DFT results

crystal  space group  system  experimental value  theory  result
SnSiO4  I-4m2  -  -  DFT-PBEsol  lattice constant a 3.756 Å; lattice constant c 9.537 Å; density 5.203 g/cm³; mean distance to the nearest neighbour 1.834 Å
layered Li2MnO3  C2/m  -  a = 4.937, b = 8.532, c = 5.03 Å (diffraction, on the paper's own axes), density = 3.9 g/cm³ (monoclinic)  DFT (LDA)  lattice constant a 4.832 Å; lattice constant b 8.356 Å; lattice constant c 4.905 Å; density 4.154 g/cm³; mean distance to the nearest neighbour 1.914 Å; β of the conventional cell 109.4 °
epsilon-Fe2N-type ditungsten carbide  -  -  a = 5.184, c = 4.721 Å (ε-Fe2N type, powder, quenched from 2370-2670 K, neutron diffraction); W2C (hexagonal): density = 17.15 g/cm³ (X-ray)  DFT-PBE  lattice constant a 5.253 Å; lattice constant c 4.768 Å; density 16.60 g/cm³; mean distance to the nearest neighbour 2.112 Å
Sr3RuFeO6  R-3c  -  -  PBE+U  lattice constant a 9.787 Å; lattice constant c 11.05 Å
AlIn3SbAs3  R3m  -  -  DFT-PBEsol  lattice constant a 8.607 Å; lattice constant c 10.59 Å; density 5.262 g/cm³; mean distance to the nearest neighbour 2.571 Å
monoclinic tungsten trioxide  P21/c  uniaxial strain ∥ [100]: -0.8%  WO3 (monoclinic, P21/c): a = 7.297, b = 7.528, c = 7.68 Å (powder, P21/n setting, XRD Rietveld refinement, on the paper's own axes); unstrained WO3 (monoclinic, P21/c): density = 7.2 g/cm³  DFT-PBE  lattice constant a 7.671 Å; lattice constant b 7.608 Å; lattice constant c 7.851 Å; density 6.722 g/cm³; mean distance to the nearest neighbour 1.811 Å; shortest distance from O to its first shell of neighbours 1.786 Å
Ag11CuSn4  Fmm2  -  -  DFT-r2SCAN  lattice constant a 9.546 Å; lattice constant b 11.90 Å; lattice constant c 10.40 Å; density 9.703 g/cm³; mean distance to the nearest neighbour 2.904 Å; shortest distance from Ag to its first shell of neighbours 2.882 Å
α-gallium nitride  -  -  a = 3.18, c = 5.16 Å, density = 6.15 g/cm³ (298 K)  DFT-PBE  lattice constant a 3.218 Å; lattice constant c 5.243 Å; density 5.912 g/cm³; mean distance to the nearest neighbour 1.967 Å; shortest distance from Ga to its first shell of neighbours 1.967 Å; longest distance from Ga to its first shell of neighbours 1.975 Å
trigonal Te  P3221  -1.5% uniaxial strain along [1-100]  unstrained Te (hexagonal-rhombohedral, metallic, P3121): density = 6.24 g/cm³; unstrained Te (trigonal, P3121): a = 4.46 Å  PBE+D3(BJ)  lattice constant a 4.266 Å; lattice constant c 6.000 Å; density 6.658 g/cm³; mean distance to the nearest neighbour 2.918 Å; shortest distance from Te to its first shell of neighbours 2.918 Å; longest distance from Te to its first shell of neighbours 2.922 Å
LiO4I  -  nanosheet  -  DFT-PBEsol  lattice constant a 4.548 Å; mean distance to the nearest neighbour 1.825 Å; height between the outermost atoms 2.003 Å
t-zirconia  -  under biaxial strain of +1.2% in the (001) plane  unstrained ZrO2 (tetragonal, P42/nmc): a = 5.11 Å (face-centred fluorite-type cell), density = 6.1 g/cm³ (high-temperature form)  DFT-PBEsol  lattice constant a 3.628 Å; lattice constant c 5.154 Å; density 6.033 g/cm³; mean distance to the nearest neighbour 2.085 Å; shortest distance from O to its first shell of neighbours 2.085 Å; longest distance from O to its first shell of neighbours 2.085 Å
AlB2-type NbB2  P6/mmm  at 10 GPa  NbB2 (AlB2 type, P6/mmm) at ambient pressure: a = 3.11, c = 3.268 Å; NbB2 (P6/mmm) at ambient pressure: density = 6.9 g/cm³  DFT-PBE  lattice constant a 3.078 Å; lattice constant c 3.280 Å; density 7.065 g/cm³; mean distance to the nearest neighbour 1.991 Å; shortest distance from Nb to its first shell of neighbours 2.418 Å; longest distance from Nb to its first shell of neighbours 2.418 Å
Na2CrMnO4  C2/c  -  -  PBE+U  lattice constant a 8.645 Å; lattice constant b 8.702 Å; lattice constant c 6.231 Å; β of the conventional cell 132.4 °
RuCoNi2Si8  P2/m  under 5 GPa  -  DFT-PBE  lattice constant a 6.685 Å; lattice constant b 3.788 Å; lattice constant c 6.694 Å; density 5.245 g/cm³; mean distance to the nearest neighbour 2.315 Å; shortest distance from Co to its first shell of neighbours 2.275 Å
ordered W0.75Mo0.25O3  P4/mmm  uniaxial strain ∥ [001]: -2%  -  DFT-PBEsol  lattice constant a 7.618 Å; lattice constant c 3.728 Å; density 6.443 g/cm³; mean distance to the nearest neighbour 1.883 Å; shortest distance from O to its first shell of neighbours 1.864 Å; longest distance from O to its first shell of neighbours 1.910 Å
ordered Hf0.5Zr0.5O2  P-4m2  under biaxial strain of +2% in the (001) plane  -  DFT-PBEsol  lattice constant a 3.641 Å; lattice constant c 5.115 Å; density 8.174 g/cm³; mean distance to the nearest neighbour 2.086 Å; shortest distance from Zr to its first shell of neighbours 2.091 Å; longest distance from Zr to its first shell of neighbours 2.091 Å
WTiO4  Pmn21  under biaxial strain of -1% in the (001) plane  -  DFT-r2SCAN  lattice constant a 2.827 Å; lattice constant b 9.454 Å; lattice constant c 4.837 Å; density 7.598 g/cm³; mean distance to the nearest neighbour 1.939 Å; shortest distance from Ti to its first shell of neighbours 1.891 Å
BiSb7Te12  R3m  under biaxial strain of +2% in the (0001) plane  -  PBE+D3(BJ)  lattice constant a 8.747 Å; lattice constant c 29.22 Å; density 6.671 g/cm³; mean distance to the nearest neighbour 3.049 Å; shortest distance from Bi to its first shell of neighbours 3.101 Å; longest distance from Bi to its first shell of neighbours 3.205 Å
Cs4MnAs2Cl12  R-3m  -  -  DFT-PBEsol  lattice constant a 7.280 Å; lattice constant c 35.48 Å; density 3.554 g/cm³; mean distance to the nearest neighbour 2.645 Å
In4P3N  P-43m  -  -  DFT-PBE  lattice constant a 5.721 Å; density 5.020 g/cm³; mean distance to the nearest neighbour 2.376 Å
ordered Mg0.6Zn0.4O  R-3m  uniaxial strain ∥ [0001]: -1.5%  -  DFT-PBEsol  lattice constant a 3.011 Å; lattice constant c 35.98 Å; density 5.003 g/cm³; mean distance to the nearest neighbour 2.103 Å; shortest distance from Mg to its first shell of neighbours 2.095 Å; longest distance from Mg to its first shell of neighbours 2.111 Å
Ti2CS2  I4/mmm  under biaxial strain of -0.5% in the (001) plane  -  PBE+D3(BJ)  lattice constant a 4.028 Å; density 3.459 g/cm³; mean distance to the nearest neighbour 2.219 Å; shortest distance from C to its first shell of neighbours 2.014 Å; longest distance from C to its first shell of neighbours 2.014 Å; strain normal to the (001) plane 0.570 %
Sr2VSnS6  P-3m1  under 6 GPa  -  DFT-PBEsol  lattice constant a 6.382 Å; lattice constant c 5.610 Å; density 4.508 g/cm³; mean distance to the nearest neighbour 2.555 Å; shortest distance from Sr to its first shell of neighbours 3.196 Å; longest distance from Sr to its first shell of neighbours 3.263 Å
W3MoS4Se4  Pm  uniaxial strain ∥ [010]: -1.5%  -  PBE+D3(BJ)  lattice constant a 5.579 Å; lattice constant b 3.167 Å; lattice constant c 12.52 Å; density 8.192 g/cm³; mean distance to the nearest neighbour 2.442 Å; shortest distance from Se to its first shell of neighbours 2.518 Å